| formula | symmetry | case | method | remark | ω_max(Γ) [cm^-1] | experiment |
|---|---|---|---|---|---|---|
| Ti3Pt | Pm-3n | - | PET-OMAD-S (machine-learned potential) | without LO-TO splitting | 312 | - |
| Hf2TiNbN4 | I-4m2 | - | SevenNet-l3i5 (machine-learned potential) | without LO-TO splitting | 516 | - |
| purple plague (AuAl2) | Fm-3m | +1.6% biaxial strain in the (110) plane, other dimensions held | GGA-PBEsol | without LO-TO splitting | 249 | - |
| VGeSi | I4mm | - | PET-OMAD-S (machine-learned potential) | without LO-TO splitting | 339 | - |
| TiHfCAs | P3m1, trigonal | - | PET-MAD-S 1.6 (machine-learned potential) | without LO-TO splitting | 558 | - |
| TiTaVAl5 | P4/mmm, tetragonal | - | PET-OMAD-S (machine-learned potential) | without LO-TO splitting | 344 | - |
| rocksalt hafnium monocarbide | - | at 4 GPa | GGA-PBE | without LO-TO splitting | 441 | - |
| B2 VRu | Pm-3m | - | GGA-PBE | without LO-TO splitting | 69 | - |
| In2ScN3 | P-3m1, trigonal | - | GGA-PBEsol | without LO-TO splitting | 584 | - |
| GaIn2P3 | P3m1, trigonal | - | GGA-PBEsol | without LO-TO splitting | 357 | - |
| 2H-SiC | P63mc | +1.5% biaxial strain in the (0001) plane | GGA-PBEsol | without LO-TO splitting | 816 | unstrained SiC (3C (zinc blende), F-43m): highest zone-centre phonon 797.5 cm⁻¹ (292 K, FTIR reflectance) |
| alpha′-Ag3In | Pm-3m | -0.5% biaxial strain in the (001) plane | r²SCAN | without LO-TO splitting | 147 | - |
| lead(II) fluoride (PbF2) | Fm-3m, cubic | at 5 GPa | PET-OMAD-S (machine-learned potential) | without LO-TO splitting | 268 | PbF2 (Fm-3m) at ambient pressure: highest zone-centre phonon 257 cm⁻¹ (300 K, Raman scattering) |
| TiMoN | I-4m2 | - | PET-OMAD-S (machine-learned potential) | without LO-TO splitting | 660 | - |
| half-Heusler HfNiSi | - | at 8 GPa | PET-OMat-S (machine-learned potential) | without LO-TO splitting | 330 | - |
| ordered Sc0.5In0.5N | R3m, rhombohedral | at 5 GPa | GGA-PBEsol | without LO-TO splitting | 612 | - |
| ZrTiC | R3m, rhombohedral | - | GGA-PBEsol | without LO-TO splitting | 599 | - |
| AlB2-type ZrB2 | P6/mmm | -2.4% biaxial strain in the (11-20) plane, other dimensions held | r²SCAN | without LO-TO splitting | 850 | - |
| YRh3Ga | Pm-3m, cubic | - | GGA-PBEsol | without LO-TO splitting | 415 | - |
| CoAgAl3 | P3m1 | - | EAM (force field) | without LO-TO splitting | 308 | - |
| NaScSe2 | R-3m, rhombohedral | - | GGA-PBEsol | without LO-TO splitting | 283 | - |
| B2PSb | R3m, rhombohedral | - | MACE-MPA-0+D3(BJ) (machine-learned potential) | without LO-TO splitting | 570 | - |
| TaWMoC2 | R3m, rhombohedral | - | PET-OMat-S (machine-learned potential) | without LO-TO splitting | 637 | - |
| L12 NbIr3 | - | - | GGA-PBEsol | without LO-TO splitting | 174 | - |